Task: estimate the PBE0@PBE result for GaAl4P5 in Imm2 (+0.5% uniaxial strain along [010]).
Answer: theoretical band gap 2.88 eV

Q: What does optB86b-vdW give for orthorhombic TiSi in Cmmm?
A: The theoretical band gap is 0.00 eV.
When TiSi (Pnma) is measured, the band gap is 0 eV (metallic, no gap).

Task: estimate the r2SCAN+D3(BJ) result for orthorhombic Pb$_{2}$GeSiO$_{8}$ in Cmm2 (remark: doubtful: so small a gap may close between the k-points).
Answer: theoretical band gap 0.08 eV

Task: estimate the DFT-PBE result for MgO in Fm-3m.
Answer: theoretical band gap 4.78 eV
Experiment gives it a band gap of 7.5 eV (rocksalt, direct).

Q: What does HSE06@PBE give for tetrarooseveltite (BiAsO$_{4}$)?
A: The theoretical band gap is 4.05 eV.

Task: estimate the DFT-PBE result for monoclinic ZrSi$_{5}$N$_{8}$ in Pm.
Answer: theoretical band gap 2.59 eV

Q: What does r2SCANh give for ScAl2B2N5 in R3m?
A: The theoretical band gap is 3.46 eV.

Task: estimate the PW91 result for trigonal ordered CdS$_{0.5}$Se$_{0.5}$ in P3m1.
Answer: theoretical band gap 0.65 eV

Q: What does PBEsol+SOC give for trigonal Ni$_{4}$Ag$_{5}$Sn$_{3}$ in P3m1 (under 6 GPa)?
A: The theoretical band gap is 0.00 eV.

Q: What does DFT-PBEsol give for orthorhombic ordered PtGe$_{0.25}$Si$_{0.75}$ in Cmc2$_{1}$ (biaxially strained by +1% in the (001) plane, cell otherwise fixed)?
A: The theoretical band gap is 0.00 eV.

Q: What does DFT-PBE give for cubic BaSnO$_{3}$ in Pm$\bar{3}$m (+1% uniaxial strain parallel to [111])?
A: The theoretical band gap is 0.82 eV.
When unstrained BaSnO3 (cubic perovskite, Pm-3m) is measured, the band gap is 2.95 eV (single crystal, optical transmission).

Task: estimate the DFT-PBEsol result for tetragonal SnWO$_{5}$ in I4mm.
Answer: theoretical band gap 1.76 eV

Q: What does DFT-HSE06 give for tetragonal Ba$_{2}$ZrTiO$_{6}$ in P4mm (starting from the monoclinic Cm structure)?
A: The theoretical band gap is 3.85 eV.
In the lab, Ba2ZrTiO6 (alloy, Pm-3m) shows a band gap of 3.3 eV (diffuse reflectance).

Q: What does DFT (LDA) give for half-Heusler TiCoSb (-2.4% uniaxial strain parallel to [110])?
A: The theoretical band gap is 1.01 eV.

Q: What does DFT-PBEsol give for GeSiC2 in Pmm2?
A: The theoretical band gap is 0.00 eV.

Task: estimate the DFT-PBEsol result for orthorhombic HfZrNb$_{2}$O$_{8}$ in Pmm2 (+1% isotropic strain within the (001) plane).
Answer: theoretical band gap 0.00 eV